DFT results

With DFT-PBEsol, we obtain for AlB<sub>5</sub>N<sub>6</sub> (space group P3m1, no. 156) (under 5 GPa pressure) a calculated energy gap of 2.97 eV.
With DFT-PBEsol, we obtain for Sr2Ge (space group Fm-3m) a calculated energy gap of 0.26 eV.
Calculations on Ta<sub>2</sub>CoAl<sub>3</sub> (space group R-3m, no. 166) (uniaxially strained by +0.5% along [11-20]) with TM yield a calculated energy gap of 0.00 eV.
Calculations on ZrPt<sub>6</sub>Si<sub>4</sub> (space group P-6m2, no. 187) with AM05 yield a calculated energy gap of 0.00 eV.
With hybrid DFT (HSE06), we obtain for K<sub>2</sub>RbSc<sub>3</sub>Se<sub>6</sub> (space group Cm, no. 8) a calculated energy gap of 2.41 eV.
Calculations on GaAl<sub>2</sub>N<sub>3</sub> (space group I4/mmm, no. 139) with r2SCANh yield a calculated energy gap of 4.09 eV. As measured, GaAl2N3 (alloy, P63mc) has a band gap of 4.87 eV (film, optical transmittance and reflectance).
With DFT (LDA), we obtain for TiNiSn (space group P6<sub>3</sub>/mmc, no. 194) a calculated energy gap of 0.00 eV.
With B3PW91, we obtain for ordered In<sub>0.5</sub>Al<sub>0.5</sub>N (space group R3m, no. 160) (under biaxial strain of +1.5% in the (10-10) plane) a calculated energy gap of 2.09 eV. Experiment gives In0.5Al0.5N (alloy, wurtzite, P63mc) an optical gap of 2.56 eV (film, sputtered on sapphire, degenerate n-type 10^20-10^21 cm-3, Burstein-Moss shifted).
Calculations on NbVO<sub>5</sub> (space group Pmn2<sub>1</sub>, no. 31) with DSH yield a calculated energy gap of 4.33 eV.
With hybrid DFT (HSE06), we obtain for Fe3Ge (space group Fm-3m) (+2.4% uniaxial strain along [111], other dimensions held) a calculated energy gap of 0.00 eV.
Calculations on wurtzite-kesterite Ag<sub>2</sub>ZnSnS<sub>4</sub> (under biaxial strain of -0.75% in the (001) plane) with DFT-PBEsol yield a calculated energy gap of 0.51 eV.
With DFT (r2SCAN), we obtain for ordered Sn<sub>1.5</sub>Ge<sub>0.5</sub>C (space group I-4m2, no. 119) a calculated energy gap of 0.00 eV.
With r2SCAN50, we obtain for Cd<sub>2</sub>ZnO<sub>3</sub> (space group Cc, no. 9) (under 10 GPa pressure) a calculated energy gap of 4.62 eV.
Calculations on LaSr4 (space group R-3m) with AM05 yield a calculated energy gap of 0.00 eV.
With DFT-PBEsol, we obtain for ordered SrAl<sub>0.5</sub>In<sub>1.5</sub> (space group Cm, no. 8) a calculated energy gap of 0.00 eV.
With r2SCAN+rVV10, we obtain for ZrO<sub>2</sub> (space group R-3m, no. 166) a calculated energy gap of 4.47 eV. As measured, ZrO2 (phase not stated) has a band gap of 5.8 eV (gate oxide).
With PBEsol+SOC, we obtain for VIrPd (space group P6<sub>3</sub>/mmc, no. 194) a calculated energy gap of 0.00 eV.
Calculations on HfVC (space group Pmn21) with HSE03 yield a calculated energy gap of 0.00 eV.
Calculations on post-perovskite CaSnO<sub>3</sub> with BLYP yield a calculated energy gap of 2.70 eV. In experiments on CaSnO3 (orthorhombic perovskite, Pnma), the band gap is 4.4 eV.
Calculations on LaPtGa<sub>2</sub>Al (space group Imm2, no. 44) with hybrid DFT (HSE06) yield a calculated energy gap of 0.00 eV.
With vdW-DF-cx, we obtain for hexagonal Y<sub>2</sub>O<sub>2</sub>S a calculated energy gap of 2.93 eV. As measured, it has a band gap of 4.6 eV.
Calculations on Ti<sub>2</sub>MoGe<sub>2</sub>Si<sub>4</sub> (space group C222, no. 21) with hybrid DFT (HSE06) yield a calculated energy gap of 0.00 eV.
Calculations on Ba4PI4Br (space group C2/m) (+0.8% biaxial strain in the (100) plane) with hybrid DFT (HSE06) yield a calculated energy gap of 2.42 eV.
With evGW0@r2SCAN, we obtain for wurtzite BeSe (space group P63mc) (+3% shear strain between [1-100] and [11-20]) a calculated energy gap of 4.42 eV. In the lab, unstrained BeSe (F-43m) shows a band gap of 4.2 eV.
Calculations on PdPt<sub>5</sub>Ag<sub>2</sub> (space group Immm, no. 71) (uniaxially strained by +0.8% along [001]) with r2SCAN+SOC yield a calculated energy gap of 0.00 eV.
With DFT (LDA), we obtain for Al<sub>3</sub>PAsSb (space group Cm, no. 8) a calculated energy gap of 0.82 eV.
Calculations on cubic perovskite BaRuO<sub>3</sub> (space group Pm-3m, no. 221) with hybrid DFT (HSE06) yield a calculated energy gap of 0.00 eV.
Calculations on Al<sub>4</sub>TiO<sub>8</sub> (space group C2/m, no. 12) with r2SCAN+rVV10 yield a calculated energy gap of 2.91 eV.
Calculations on SrCuBiSe<sub>3</sub> (space group P2<sub>1</sub>/m, no. 11) with hybrid DFT (HSE06) yield a calculated energy gap of 1.53 eV.
With DFT (LDA), we obtain for Y<sub>2</sub>CuZnAs<sub>2</sub>O<sub>2</sub> (space group P-4m2, no. 115) a calculated energy gap of 0.00 eV.
With LAK, we obtain for perovskite KTaO<sub>3</sub> (+1.5% biaxial strain parallel to (110), zero out-of-plane strain) a calculated energy gap of 2.70 eV. Experiment gives unstrained KTaO3 (perovskite, Pm-3m) a band gap of 3.5 eV.
With DFT-PBEsol, we obtain for ordered Hf<sub>0.75</sub>Ti<sub>0.25</sub>Sn<sub>2</sub> (space group P422, no. 89) a calculated energy gap of 0.00 eV.